Simulation summary

* Sc7AlN8 [Pmmm], C substituting for N (site 1 of 4), 1 in 16: r2SCAN lattice constant a 3.156 Å, lattice constant b 6.295 Å, lattice constant c 8.952 Å, mean distance from the doped site to its 6 nearest neighbours 2.231 Å, change in volume per atom 0.809 %
* Rb3PtO4 [#139], neutral rubidium self-interstitial (Rb_i), supercell size: 32 atoms, reference: pure elements: HSE06 (remark: doubtful: it includes the strain energy of another functional's geometry) defect formation energy -0.25 eV
* MnW3Fe2B4 [Amm2]: r2SCAN net moment 0.66 μB per atom
* Hf6Si2P [#189], (10-10) surface, 12.4 Å thick: SOGGA calculated band gap 0.00 eV
* ordered ZnGeSb0.5P1.5 [#5]: r2SCAN transverse speed of sound in a polycrystal 3.188 km/s, elastic Debye temperature 376.5 K
* MnFe2Si [Fm-3m], As substituting for Fe, 1 in 16: optPBE-vdW (remark: doubtful) density of states within about 0.4 eV of the Fermi level 0.825 states/eV per atom, spin polarisation near the Fermi level 72.90 %, net spin moment of the cell 27 μB, largest spin moment on one atom 2.517 μB
* Pb3SeSTe [#15]: rSCAN (remark: doubtful: it includes the strain energy of another functional's geometry) energy of formation -0.59 eV per atom
* wurtzite indium phosphide, tellurium replacing indium (Te_In), substitution level 1/24: HSE06 calculated widest gap near the Fermi level 0.816 eV, calculated gap between filled and empty levels 0.816 eV, net spin moment of the cell 1 μB, largest spin moment on one atom 0.278 μB [measured: InP (P63mc): band gap 1.42 eV (nanostructure, 300 K, photoluminescence)]
* Y3Al2 [#127], neutral vacancy on the yttrium sublattice (V_Y) (4-fold site), 30-atom simulation cell, Al-rich chemical potentials: HSE06 (remark: doubtful: it includes the strain energy of another functional's geometry) defect formation energy 1.63 eV
* Ga7Al3 [C2/m], (100) surface, 7.4 Å film: PBEsol density of states within about 0.2 eV of the Fermi level 0.414 states/eV per atom
* tetragonal zinc orthotitanate, phosphorus replacing zinc (P_Zn) (4-fold site), substitution level 1/8: r2SCAN calculated gap between filled and empty levels 0.389 eV
* Ga2Al2BAs5 [#160]: PBEsol (remark: without LO-TO splitting) top optical phonon 631 cm⁻¹